DFT results

GGA-PBE run on InSbSe₃ in Cm, pressurized to 0.5 GPa finished: volume = 35 Å³/atom
GGA-PBEsol run on B2 TiRu in Pm-3m, at 4 GPa finished: volume = 14 Å³/atom; vs lab value: TiRu (Pm-3m) at ambient pressure: volume = 14.42 Å³/atom (diffraction)
GGA-PBEsol run on ordered Ga₀.₅Al₀.₅As in Pm (remark: doubtful: it relaxed to a cell whose proportions differ from the given one's by over 8%) finished: volume = 23 Å³/atom
MACE-MPA-0 (machine-learned potential) run on BaSrSb₄O₁₂ in P2/m, under biaxial strain of -1.5% in the (001) plane finished: volume = 15 Å³/atom
non-SCC DFTB (tight binding) run on SiO2 in Pna21, -2.25% uniaxial strain along [001] finished: volume = 14 Å³/atom; vs lab value: unstrained SiO2 (P3221): volume = 12.56 Å³/atom (diffraction)
DFT-LDA run on zinc-blende GaSb in F-43m, +2% biaxial strain in the (001) plane finished: volume = 29 Å³/atom
MACE-MPA-0 (machine-learned potential) run on Ba2ScGaO4F2 in I4/mmm, -0.5% biaxial strain in the (110) plane finished: volume = 14 Å³/atom
bond-order (force field) run on GaAs, under biaxial strain of -1% in the (110) plane finished: volume = 22 Å³/atom; vs lab value: unstrained GaAs (F-43m): volume = 22.59 Å³/atom (diffraction)
DFT-LDA run on WSe₂ in Pa3̄ finished: volume = 19 Å³/atom; vs lab value: WSe2 (P63/mmc): volume = 20.26 Å³/atom (diffraction)
GGA-PBE run on In3Al in I4/mmm finished: volume = 25 Å³/atom
MACE-MPA-0 (machine-learned potential) run on Ta₂WGe₆ in C222, -3% axial strain in the [100] direction finished: volume = 16 Å³/atom
PET-OMAD-S (machine-learned potential) run on Ag₃In₃Sn₂ in Pmm2 finished: volume = 22 Å³/atom